DFT results

With PBE, we obtain for Ba2ZnAsBi [Ima2] (+0.8% [100] uniaxial strain) a volume of 35.0 Å³ per atom.
Calculations on Mo2NbTaC2 [P3m1] (P3m1 ordering, 30% unlike pairs) with LDA yield a density of 10.59 g/cm³, a mean distance to the nearest neighbour of 2.124 Å, a lattice constant a of 3.065 Å and a lattice constant c of 18.87 Å.
With GW (G0W0 from PBEsol), we obtain for GeSiO4 [Cmmm] (+3% biaxial strain in the (001) plane) a calculated band gap of 5.13 eV.
With PBE, we obtain for rhombohedral TaBiBa2O6 (+2% (0001) biaxial strain) a volume of 16.6 Å³ per atom.
Calculations on NaMnF5 [C2/c] with PBE+U yield a lattice constant a of 8.984 Å, a lattice constant b of 6.585 Å, a lattice constant c of 7.469 Å and a β of the conventional cell of 114.7 °.
Calculations on a free-standing 2D crystal of ReSSe (fixed WSSe cell) with r2SCAN (remark: doubtful) yield a work function of 4.20 eV.
Calculations on CuPt-ordered In0.5Ga0.5As [R3m] (+1% (0001) biaxial strain) with r2SCAN yield a calculated band gap of 0.15 eV. Experimentally, unstrained In0.5Ga0.5As (alloy, F-43m) has a band gap of 0.75 eV.
Calculations on Hg2Ag3Zr3 [Pmm2] (2 GPa) with PBEsol yield a longest distance from Ag to its first shell of neighbours of 3.081 Å and a change in volume of -1.803 %.
Calculations on V2TaNbO8 [Pm] (+1.5% (001) biaxial strain) with MACE-MPA-0 (machine-learned potential) yield an energy relative to the unstrained cell of 3.819 meV/atom and a mean in-plane stress, positive in tension of 3.510 GPa.
With PET-OMat-S (machine-learned potential), we obtain for Sn5SiGe6 [P3m1] (+2% (11-20) biaxial strain) an energy relative to the unstrained cell of 6.737 meV/atom and a mean in-plane stress, positive in tension of 1.851 GPa.
With PBEsol, we obtain for Co5IrTa2 [Amm2] a formation energy of -0.33 eV per atom.
Calculations on Zn3AuB [P6/mmm] (6 GPa) with WC yield a density of states within about 0.2 eV of the Fermi level of 0.169 states/eV per atom.
With HSE06@PBE, we obtain for Ca2NH [P-3m1] (+1.5% shear strain between [11-20] and [1-100]) a calculated band gap of 2.69 eV.
With LDA, we obtain for HFeSe2 [Pnnm] (+3% biaxial strain in the (100) plane) a magnetic moment of 0.20 μB per atom.
With SevenNet-l3i5 (machine-learned potential), we obtain for B2 NiMn [Pm-3m] a longitudinal speed of sound in a polycrystal of 5.768 km/s, a transverse speed of sound in a polycrystal of 2.902 km/s and an elastic Debye temperature of 418.4 K. Measurements on NiMn (L1_0, P4/mmm) find a Debye temperature of 422 K (calorimetric, low-temperature specific heat).
With r²SCAN+rVV10, we obtain for ordered Hf0.5Ti0.5O2 [Pmmn] a formation energy of -3.50 eV per atom. In experiments on HfTiO4 (orthorhombic alpha-PbO2 type, disordered, Pbcn), the formation enthalpy is -2034 kJ/mol (powder, 298 K, oxide-melt solution calorimetry with tabulated oxide enthalpies).